DFT results

DFT (PBEsol) gives Cu2FeSnS4 in Fmm2 (under uniaxial strain of +1.5% in the [100] direction, other dimensions fixed) a magnetic moment of 0.00 μB per atom. PBE+D3(BJ) predicts that WRuO4 in P-6m2 has a magnetic moment of 0.12 μB per atom. DFT-LDA predicts that MnCoPdNi in Pmmm (under biaxial strain of +1% in the (001) plane, other dimensions fixed) has a magnetic moment of 1.35 μB per atom. r2SCAN meta-GGA predicts that NiY2O4 in I4/mmm has a magnetic moment of 0.28 μB per atom. DFT (PBE) gives ZrCoSi in Pnma a magnetic moment of 0.00 μB per atom. DFT-LDA predicts that L10 NiFe (+1% uniaxial strain parallel to [100]) has a magnetic moment of 1.63 μB per atom. When unstrained Fe0.5Ni0.5 (alloy, Fm-3m) is measured, the saturation moment per atom is 1.65 μB (magnetisation). RPBE predicts that Fe3Co6InAl2 in Immm (-3.6% biaxial strain in the (001) plane) has a magnetic moment of 1.24 μB per atom. HSE06 hybrid DFT predicts that Na2MnF4 in I4/mmm has a magnetic moment of 0.00 μB per atom. TPSS predicts that TiNbO4 in I-4m2 (-1.6% uniaxial strain along [110]) has a magnetic moment of 0.11 μB per atom. WC predicts that L12 MnNi3 has a magnetic moment of 1.10 μB per atom. Experiment gives it a saturation moment per atom of 1.015 μB (ordered, annealed 3 weeks at 470 C, extrapolated to infinite field and 0 K, specific magnetization). DFT (PBE) gives Co11Pd3 in P3m1 a magnetic moment of 1.38 μB per atom. vdW-DF-cx predicts that FePt in Pm-3m (remark: not the ground state) has a magnetic moment of 1.70 μB per atom. As measured, FePt (P4/mmm) has a saturation moment per atom of 1.7 μB (magnetization). DFT (PBE) predicts that BaSrRu2O6 in P4/mmm ((001)-plane biaxial strain: -1.5%) (remark: doubtful) has a magnetic moment of 0.36 μB per atom. SCAN predicts that CoFePt2Ni4 in Pmmm ((001)-plane biaxial strain: +1.6%) has a magnetic moment of 1.15 μB per atom. DFT (PBEsol) predicts that a sheet of MnCl3 (on the lattice of TiCl3) has a magnetic moment of 1.00 μB per atom. rVV10 predicts that MnV in P-6m2 has a magnetic moment of 0.72 μB per atom. r2SCAN meta-GGA gives Ta2CrO6 in P4_2/mnm a magnetic moment of 0.00 μB per atom. DFT (PBE) gives PbVO3 in P4mm (spins alternating (001) planes) a magnetic moment of 0.00 μB per atom. DFT (PBE) gives Fe2SeTe in P-6m2 a magnetic moment of 0.83 μB per atom. DFT-LDA predicts that bunsenite (NiO) (remark: not the ground state) has a magnetic moment of 0.26 μB per atom. DFT-LDA predicts that V3ReS4Se4 in P-6m2 has a magnetic moment of 0.13 μB per atom. TPSS gives Li2MnF5 in C2/c (-1% uniaxial strain parallel to [010]) (remark: not the ground state) a magnetic moment of 0.50 μB per atom. PBE+U gives Rb2Co4O7 in C2/m a magnetic moment of 0.00 μB per atom. DFT (PBE) gives Ni3Pd in Pmmn a magnetic moment of 0.62 μB per atom. Measurements on Ni0.75Pd0.25 (alloy, Fm-3m) find a saturation moment per atom of 0.59 μB. DFT (PBEsol) gives L11 NiCu a magnetic moment of 0.00 μB per atom. WC predicts that Fe3CoB4 in Pm has a magnetic moment of 0.43 μB per atom. vdW-DF-cx gives Fe2Pt2PdNi3 in Pmm2 (under uniaxial strain of -4.5% in the [001] direction, other dimensions fixed) a magnetic moment of 1.12 μB per atom. r2SCAN meta-GGA predicts that Fe3NiB2 in Cmcm (+2% biaxial strain in the (001) plane) has a magnetic moment of 1.23 μB per atom. DFT (PBEsol) predicts that Ni4MnCu3 in I4/mmm (+1.5% biaxial strain in the (001) plane) has a magnetic moment of 0.59 μB per atom. DFT (PBEsol) gives FeMnB2 in I-4m2 a magnetic moment of 0.73 μB per atom. Experiment gives FeMnB2 (alloy, Pnma) a saturation moment per atom of 0.6816 μB (magnetometry). r2SCAN meta-GGA predicts that V2BiO6 in P42/mnm has a magnetic moment of 0.11 μB per atom. DFT (PBEsol) gives VWO4 in Cmmm (under 5 GPa) a magnetic moment of 0.25 μB per atom.